DFT results

formula, symmetry, system, observed, theory, remark, result
Sm2YCdZn4, "R-3m, #166", -2% strain applied along the [0001] axis, -, LDA, -, volume 20.2 Å³ per atom
ordered Sr0.5Ca0.5Hg2Bi2, "P2/m, #10", -, -, GGA-PBEsol, -, density 10.61 g/cm³; mean distance to the nearest neighbour 3.181 Å; lattice constant a 6.498 Å; lattice constant b 5.265 Å; lattice constant c 8.369 Å; β of the conventional cell 105.1 °
LiScN2Br2, "P2_1/c, #14", -, -, PET-MAD-S 1.6 (machine-learned potential), -, lowest optical phonon at the zone centre (negative if imaginary) -101.8 cm⁻¹
KO3Cl, "R3m, #160", lattice parameters set to KO3Br values, "unstrained KO3Cl (P21/m): static permittivity 5.1 (295 K, dielectric measurement at 2 MHz)", GGA-PBE, -, static dielectric constant 7.6
LiNbO2, "P6_3/mmc, #194", under biaxial strain of +2% in the (11-20) plane, -, GW (G0W0@PBE), -, theoretical smallest direct gap 2.246 eV
Mg4NdNi, "Cmmm, #65", -, -, GGA-PBE, -, volume 22.3 Å³ per atom
ZrSi3O8, P3, at 1.5 GPa, -, LAK, -, mean electron effective mass 0.62 electron masses
HfTi2NiSi4, "Pm, #6", at 20 gigapascals, -, GGA-PBE, -, theoretical band gap 0.00 eV
LaFe3Si2, "P6/mmm, #191", under biaxial strain of -1.2% in the (0001) plane, -, rSCAN, doubtful, energy relative to the unstrained cell 3.113 meV/atom
ScGaAl2N4, P4mm, -1% uniaxial strain along [100], -, PET-OMat-S (machine-learned potential), -, volume 9.6 Å³ per atom
Pd, -, -, bulk modulus 184 GPa (fcc), GGA-PBE, -, bulk modulus 168 GPa
ordered ScIn0.5Al0.5O3, "R3, #146", under biaxial strain of -1% in the (0001) plane, -, GGA-PBE, -, strain normal to the (0001) plane 0.828 %
WS3, "P6/mmm, #191", -, -, rSCAN, doubtful: it includes the strain energy of another functional's geometry, energy relative to the P4/nmm structure 47.90 meV/atom
CrMoB8, "C2/m, #12", under biaxial strain of +3% in the (010) plane, -, r2SCAN+rVV10, -, density of states within about 0.2 eV of the Fermi level 0.077 states/eV per atom
MgO, Fm-3m, -1.5% uniaxial strain along [111], "unstrained MgO (magnesia, Fm-3m): band gap 7.8 eV", LDA, -, theoretical smallest direct gap 5.043 eV
1T-TiSe2, "P-3m1, #164", -, volume 21.60 Å³/atom (diffraction), optB88-vdW, -, volume 22.9 Å³ per atom
ScAlO3, "R3c, #161", -, "ScAlO3 (perovskite, Pnma): density 4.28 g/cm³", GGA-PBEsol, -, lattice constant a 5.067 Å; lattice constant c 13.17 Å; density 4.082 g/cm³; mean distance to the nearest neighbour 1.913 Å; shortest distance from O to its first shell of neighbours 1.878 Å; longest distance from O to its first shell of neighbours 2.189 Å
KTlAl2F8, "Cmmm, #65", -, -, PET-OMat-S (machine-learned potential), -, volume 14.2 Å³ per atom
Al2CoCu, "P4/mmm, #123", +2.4% strain applied along the [110] axis, -, LDA, -, volume 11.7 Å³ per atom
GeInSbTe4, -, two-dimensional structure, -, GGA-PBEsol, doubtful, electron affinity 4.92 eV
Mg2AuIn, "Pmm2, #25", -, -, GGA-PBEsol, -, density of states within about 0.2 eV of the Fermi level 0.328 states/eV per atom; mean Fermi velocity 9.916 10⁵ m/s
Ba2HgFeS4, "P4/mmm, #123", -, -, HSEsol, -, theoretical band gap 0.00 eV
cubic perovskite CaSnO3, -, -, -, GLLB-SC, doubtful, hole mass (harmonic mean over directions) 1.343 m_e
ordered In0.5Ga0.5Se0.75Te0.25, "P3m1, #156", -, -, PBE+D3(BJ), -, volume 28.3 Å³ per atom
rock-salt ZnO, Fm-3m, +0.8% biaxial strain in the (001) plane, "unstrained ZnO (P63mc): volume 11.90 Å³/atom (293 K, diffraction)", PET-OMat-S (machine-learned potential), -, volume 10.3 Å³ per atom
SnSe2, -, two-dimensional structure, -, SevenNet-0 (machine-learned potential), without LO-TO splitting, highest zone-center phonon frequency 189 cm⁻¹
ordered PtSi0.5Ge1.5, "Cm, #8", -, -, GGA-PBEsol, -, volume 19.5 Å³ per atom
Al4PAs3, Pmm2, +2.25% biaxial strain in the (001) plane, -, RPBE, -, volume 23.9 Å³ per atom
rock-salt AgCl, Fm-3m, +0.5% biaxial strain in the (001) plane, unstrained AgCl (Fm-3m): volume 21.33 Å³/atom (diffraction), PBEsol+D3(BJ), -, volume 19.8 Å³ per atom
ordered Hf0.25Ti0.75O2, "Cmmm, #65", under biaxial strain of +1.5% in the (010) plane, -, CHGNet 0.3.0 (machine-learned potential), -, "energy relative to the unstrained cell 8.130 meV/atom; mean in-plane stress, positive in tension 7.514 GPa"
PbMgSe2, P3m1, -, -, GGA-PBE, -, mean electron effective mass 0.43 electron masses
Ti3Ir3GeSi2, "P-62m, #189", lattice parameters set to Ti3Co3GeSi2 values, -, SCAN, -, density of states within about 0.2 eV of the Fermi level 0.468 states/eV per atom